Simulation summary

tetragonal Mg14InGa (space group #123), Al dopant on a Ga site, on 1 of 4 sublattice sites | HSE06 hybrid DFT | ΔE_sub 0.31 eV
orthorhombic silver orthothiophosphate (space group #31), Se dopant on an Ag site (site 1 of 2), on 1 of 12 sublattice sites | HISS | calculated largest energy gap near the Fermi level 1.863 eV | calculated electronic gap between occupied and empty levels 1.125 eV | net magnetic moment of the simulation cell (spin only) 1 μB | maximum site-projected spin moment 0.327 μB [lab value: undoped Ag3PS4 (Pmn21): band gap 2.43 eV (powder, diffuse reflectance)]
monoclinic WMoSSe3 (space group #10), nanosheet, 2 monolayers | r²SCAN+rVV10 | conduction band minimum below the vacuum level 4.15 eV
tetragonal TiPd2 (space group #139) | optB88-vdW | density of states within about 0.4 eV of the Fermi energy 0.640 states/eV per atom
monoclinic GaAl4P2Sb3 (space group #8), (010) surface, slab thickness = 6.2 Å | HSE03 | calculated direct gap Eg,dir 0.837 eV
bct indium metal, substitutional Nb, on 1 of 32 sublattice sites | DFT (PBEsol) | density of states within about 0.4 eV of the Fermi energy 0.467 states/eV per atom
cubic Cu7Zn (space group #225), neutral C interstitial, 32-atom supercell | r2SCAN meta-GGA | maximum displacement of a host atom from its unrelaxed position 0.112 Å
monoclinic HfS2Cl2 (space group #12) | r2SCAN meta-GGA (remark: doubtful: it includes the strain energy of another functional's geometry) | formation energy from the elements -1.60 eV atom⁻¹
PtPd2Au (space group R-3m), (10-10) surface, 8.0 Å film | HSE12s (remark: doubtful: it includes the strain energy of another functional's geometry) | specific surface energy 1.45 J/m²
tetragonal MgPt5Al2 (space group #139), (100) surface, slab thickness = 4.0 Å | HSE06 hybrid DFT | calculated bandgap energy 0.00 eV
rhombohedral Ag2NiO2 (space group #166), N dopant on an O site, 12.5% N doping | DFT (PBEsol) (remark: doubtful) | net magnetic moment of the simulation cell (spin only) 1.061 μB
tetragonal GaAl5P6 (space group #115), neutral vacant P site (site 2 of 3), 48-atom supercell | DFT (PBEsol) (remark: doubtful) | net magnetic moment of the simulation cell (spin only) 1 μB